Compound  Symmetry  Case  expt.  Method  Remark  Result
Mo2WNbSe8  P-6m2  +0.75% [1-100] uniaxial strain  -  GFN1-xTB (tight binding)  doubtful: it relaxed to a cell whose proportions differ from the given one's by over 8%  volume per atom 19.1 Å³ per atom
SnHg4GeSe8  C2  +3.6% axial strain along [010] at fixed cross-section  -  GGA-PBE  -  energy difference ΔE with respect to the unstrained lattice 3.602 meV per atom; stress along the uniaxial loading direction (positive for tension) 1.072 GPa
VLi5Si2O8  C2  -  -  PBE+U  -  maximum local spin moment 1.880 Bohr magnetons
Ga2In3AlN6  Amm2  -  -  r²SCAN  -  calculated bandgap energy 0.91 eV
1T-platinum diselenide  -  +1.5% biaxial strain in (0001), no Poisson relaxation  -  PBE+D3(BJ)  -  average nearest-neighbor distance ⟨dNN⟩ 2.544 angstrom; shortest Se–neighbor distance in the first coordination shell 2.544 angstrom; longest Se–X distance (X = first-shell neighbor) 2.544 angstrom
Zn2CaP2  P-3m1  -  -  GGA-PBEsol  doubtful  direction-averaged optical dielectric constant 11.40; mean long-wavelength refractive index 3.376
Cd2SSe  R-3m  -  -  TPSS  -  volume per atom 21.9 Å³ per atom
AlBN2  Pmm2  -  -  r²SCAN+rVV10  -  cell parameter a 2.752 angstrom; b 6.291 angstrom; unit-cell parameter c 4.988 angstrom; density ρ 2.531 g/cm^3; average nearest-neighbor distance ⟨dNN⟩ 1.532 angstrom; shortest N–neighbor distance in the first coordination shell 1.411 angstrom
GaInSe2  Cm  -  -  r²SCAN+rVV10  -  calculated bandgap energy 0.74 eV
LuCo4B  P6/mmm  -  saturation moment per atom 0.357 μB  r²SCAN  -  magnetic moment per atom 0.76 μB per atom
rock-salt lead selenide  Fm-3m  -  volume 28.45 Å³/atom (120 K, diffraction)  r²SCAN  -  volume per atom 29.4 Å³ per atom
monoclinic silver orthovanadate  -  biaxially strained by -1.5% in the (001) plane  -  GGA-PBEsol  -  frequency of the lowest Γ-point optical mode (negative values denote imaginary frequencies) 42.71 cm⁻¹
AgTaO3  R-3c  +1.5% uniaxial strain along [0001]  -  HSE06  -  calculated minimum vertical band gap 3.225 eV
Ti2W2SeSTe6  Pm  biaxially strained by -0.75% in the (001) plane  -  optB88-vdW  -  electronic density of states near the Fermi level (within about 0.4 eV) 0.426 states/eV per atom; energy difference ΔE with respect to the unstrained lattice 1.274 meV per atom; ⟨σ∥⟩ (tension positive) -0.987 GPa
MoWSTe3  P3m1  -1% [1-100] uniaxial strain  -  HSE06@PBE  -  calculated minimum vertical band gap 1.166 eV
AlAg3O3  R32  -  -  r²SCAN+rVV10  doubtful: the average over energy may be far from the value at the Fermi level itself, and can even change the other way  electronic density of states near the Fermi level (within about 0.2 eV) 0.354 states/eV per atom
fluorite-type lutetium dihydride  Fm-3m  -  -  GGA-PBEsol  -  electronic density of states near the Fermi level (within about 0.2 eV) 0.192 states/eV per atom; Fermi velocity averaged over the Fermi surface 7.205 10⁵ m/s
InAlGa2As2Bi2  Pm  -  -  GGA-PBE  -  calculated bandgap energy 0.00 eV
ReMo3S8  Pmm2  biaxially strained by -0.8% in the (010) plane  -  r²SCAN+D3(BJ)  -  electronic density of states near the Fermi level (within about 0.4 eV) 0.239 states/eV per atom; energy difference ΔE with respect to the unstrained lattice 1.670 meV per atom; ⟨σ∥⟩ (tension positive) -1.864 GPa
Co12Pr2P7  P-6  -  -  GGA-PBE  -  volume per atom 12.4 Å³ per atom
PZT 50/50  I4/m  biaxially strained by -1.2% in the (001) plane  -  GGA-PBEsol  -  strain perpendicular to the (001) plane 0.977 %
Na6AsPS4Se4  P1  -  -  GGA-PBEsol  -  electron effective mass m* 0.50 m_0
ZrBr4  P2/c  -3% biaxial strain in the (001) plane  -  r²SCAN+D3(BJ)  -  longest Br–X distance (X = first-shell neighbor) 2.811 angstrom; strain perpendicular to the (001) plane 2.721 %
YLuAl2O6  I-42m  at 5 GPa  -  PET-OMat-S (machine-learned potential)  -  frequency of the lowest Γ-point optical mode (negative values denote imaginary frequencies) -194.8 cm⁻¹